* Sr8PtBi5 [I-4]: r²SCAN lattice constant a 10.01 Å, lattice constant c 10.11 Å
* tetragonal La2Au3Zn4Ga [P-4m2], indium dopant on a zinc site (In_Zn) (site 1 of 3), on 1 of 16 sublattice sites: r²SCAN lattice constant a 4.334 Å, lattice constant c 11.00 Å, mean distance from the doped site to its 4 nearest neighbours 2.740 Å, change in volume per atom 1.091 %
* Ba2Au4Ga3Sb [C222], Ca substituting for Ba, 1 in 6: PBEsol lattice constant a 6.583 Å, lattice constant b 6.608 Å, lattice constant c 10.48 Å, mean distance from the doped site to its 18 nearest neighbours 3.533 Å, change in volume per atom -1.346 %
* stannite Cu2HgSnS4, lithium dopant on a mercury site (Li_Hg), on 1 of 4 sublattice sites: r²SCAN lattice constant a 5.542 Å, lattice constant c 10.94 Å, mean distance from the doped site to its 4 nearest neighbours 2.428 Å, change in volume per atom -1.645 %
* cubic MoZn6 [Fm-3m], copper dopant on a zinc site (Cu_Zn), on 1 of 24 sublattice sites: r²SCAN lattice constant a 7.622 Å, mean distance from the doped site to its 10 nearest neighbours 2.655 Å, change in volume per atom -0.414 %
* trigonal Ag2HPO4 [P3_112]: r²SCAN lattice constant a 6.321 Å, lattice constant c 8.621 Å [measured: a = 6.19, c = 9.015 Å (diffraction)]
* orthorhombic ordered Ni2Ge0.5Si0.5 [Pmn2_1]: PBEsol lattice constant a 3.744 Å, lattice constant b 4.996 Å, lattice constant c 7.091 Å, density 8.401 g/cm³, mean distance to the nearest neighbour 2.326 Å, shortest distance between two atoms 2.301 Å
* tetragonal TbRh2B2C [I4/mmm]: PBEsol lattice constant a 3.754 Å, lattice constant c 10.23 Å, density 9.176 g/cm³, mean distance to the nearest neighbour 1.909 Å, shortest distance between two atoms 1.495 Å
* RbBeF3 [P212121]: HSE06 lattice constant a 4.648 Å, lattice constant b 5.755 Å, lattice constant c 12.70 Å [measured: a = 4.64 Å (diffraction, on the paper's own axes)]
* cubic AcOH [F-43m]: r²SCAN lattice constant a 5.901 Å
* rhombohedral Ba2NiZn [R3m]: r²SCAN lattice constant a 4.397 Å, lattice constant c 25.67 Å, density 4.622 g/cm³, mean distance to the nearest neighbour 2.924 Å, shortest distance between two atoms 2.539 Å
* triclinic CuCo2As2O8 [P-1], phosphorus dopant on an arsenic site (P_As), on 1 of 8 sublattice sites: r²SCAN lattice constant a 5.016 Å, lattice constant b 5.304 Å, lattice constant c 6.628 Å, mean distance from the doped site to its 4 nearest neighbours 1.549 Å, change in volume per atom -0.954 %
* tetragonal Ti2W2N3 [I4/mmm]: r²SCAN lattice constant a 4.241 Å, lattice constant c 8.303 Å
* tetragonal Sr5Cu2O8 [I4/mmm], barium dopant on a strontium site (Ba_Sr) (site 2 of 2), on 1 of 15 sublattice sites: HSE06 lattice constant a 8.094 Å, lattice constant c 6.551 Å, mean distance from the doped site to its 8 nearest neighbours 2.702 Å, change in volume per atom 1.246 %
* rhombohedral RbPt2Se3 [R-3m], sulfur dopant on a selenium site (S_Se), on 1 of 12 sublattice sites: r²SCAN lattice constant a 7.389 Å, lattice constant c 20.42 Å, mean distance from the doped site to its 3 nearest neighbours 2.374 Å, change in volume per atom -0.900 %
* orthorhombic ordered CdS0.125Se0.25Te0.625 [Pmm2], iodine dopant on a tellurium site (I_Te) (site 1 of 3), on 1 of 10 sublattice sites: r²SCAN lattice constant a 4.514 Å, lattice constant b 18.30 Å, lattice constant c 6.361 Å, mean distance from the doped site to its 4 nearest neighbours 3.069 Å, change in volume per atom 1.753 %
* L12 Ni3Sn [Pm-3m]: r²SCAN lattice constant a 3.688 Å [measured: a = 3.735 Å (diffraction)]
* Bi4Te3 [C2/m]: PBEsol lattice constant a 7.670 Å, lattice constant b 4.445 Å, lattice constant c 14.10 Å, density 8.557 g/cm³, mean distance to the nearest neighbour 3.092 Å, mean distance from Bi to its 3 nearest neighbours 3.065 Å [measured: Bi4Te3 (pilsenite, R-3m): density 8.45 g/cm³]
* rhombohedral Al4Hf2ZrC6 [R-3m], gallium dopant on an aluminum site (Ga_Al) (site 1 of 2), on 1 of 16 sublattice sites: r²SCAN lattice constant a 3.323 Å, lattice constant c 49.00 Å, mean distance from the doped site to its 4 nearest neighbours 2.102 Å, change in volume per atom 0.137 %
* triclinic ordered PbZnSe1.6Te0.4 [P1], arsenic dopant on a selenium site (As_Se) (site 8 of 8), on 1 of 16 sublattice sites: r²SCAN lattice constant a 4.159 Å, lattice constant b 10.17 Å, lattice constant c 15.38 Å, mean distance from the doped site to its 2 nearest neighbours 2.401 Å, change in volume per atom -0.620 %
* orthorhombic Sc2S3 [Fddd], carbon dopant on a sulfur site (C_S) (site 1 of 2), on 1 of 24 sublattice sites: HSE06 lattice constant a 7.367 Å, lattice constant b 10.27 Å, lattice constant c 22.39 Å, mean distance from the doped site to its 4 nearest neighbours 2.198 Å, change in volume per atom -0.741 %
* orthorhombic BeZn7Te8 [Amm2], antimony dopant on a tellurium site (Sb_Te) (site 3 of 4), x_Sb = 6.25%: r²SCAN lattice constant a 8.506 Å, lattice constant b 8.552 Å, lattice constant c 12.19 Å, mean distance from the doped site to its 4 nearest neighbours 2.560 Å, change in volume per atom -0.262 %
* trigonal MgScSe2 [P-3m1]: r²SCAN lattice constant a 3.855 Å, lattice constant c 19.06 Å
* TiMo3S2Se6 [Cm]: r2SCAN+D3(BJ) lattice constant a 26.03 Å, lattice constant b 3.299 Å, lattice constant c 5.747 Å
* La2Ir4AlSn3 [P-4m2]: r²SCAN lattice constant a 4.404 Å, lattice constant c 10.95 Å
* tetragonal TaVMoRu [P4mm], titanium dopant on a molybdenum site (Ti_Mo), on 1 of 8 sublattice sites: r²SCAN lattice constant a 3.107 Å, lattice constant c 6.240 Å, mean distance from the doped site to its 14 nearest neighbours 2.882 Å, change in volume per atom 0.076 %
* trigonal ordered Hf0.2Zr0.8Se1.4Te0.6 [P3m1], phosphorus dopant on a selenium site (P_Se) (site 7 of 7), on 1 of 21 sublattice sites: r2SCAN+D3(BJ) lattice constant a 3.829 Å, lattice constant c 31.62 Å, mean distance from the doped site to its 3 nearest neighbours 2.554 Å, change in volume per atom -1.018 %
* monoclinic ordered Cd0.2Zn0.8Se0.6Te0.4 [C2]: HSE06 lattice constant a 4.199 Å, lattice constant b 4.218 Å, lattice constant c 29.91 Å, density 5.428 g/cm³, mean distance to the nearest neighbour 2.543 Å, mean distance from Cd to its 4 nearest neighbours 2.722 Å
* cubic MgRuIrGe [F-43m]: r²SCAN lattice constant a 6.056 Å, density 11.67 g/cm³, mean distance to the nearest neighbour 2.622 Å, shortest distance between two atoms 2.622 Å
* hexagonal Nb2CN [P6_3/mmc], boron dopant on a carbon site (B_C), on 1 of 8 sublattice sites: r²SCAN lattice constant a 3.138 Å, lattice constant c 10.59 Å, mean distance from the doped site to its 6 nearest neighbours 2.306 Å, change in volume per atom 0.648 %
* monoclinic Si6C5Ge [Pm], boron dopant on a carbon site (B_C) (site 3 of 5), on 1 of 10 sublattice sites: r²SCAN lattice constant a 5.672 Å, lattice constant b 3.150 Å, lattice constant c 8.009 Å, mean distance from the doped site to its 4 nearest neighbours 1.948 Å, change in volume per atom 1.601 %
* monoclinic ordered Cs0.5K0.5CdSb [C2/m]: PBEsol lattice constant a 8.316 Å, lattice constant b 4.818 Å, lattice constant c 10.89 Å, density 4.875 g/cm³, mean distance to the nearest neighbour 3.136 Å, mean distance from K to its 12 nearest neighbours 3.741 Å